Simulation summary

YAl₃B₂N₆ in P3m1, no. 156 was studied in DFT (r2SCAN), where its calculated energy band gap equals 0.00 eV. Experimentally, MnS2 (Pa-3) has a band gap of 2.0 eV (approximate value quoted from Zhou et al.). Within DFT (LDA), MnS2 in R-3m is found to have a calculated energy band gap of 0.00 eV.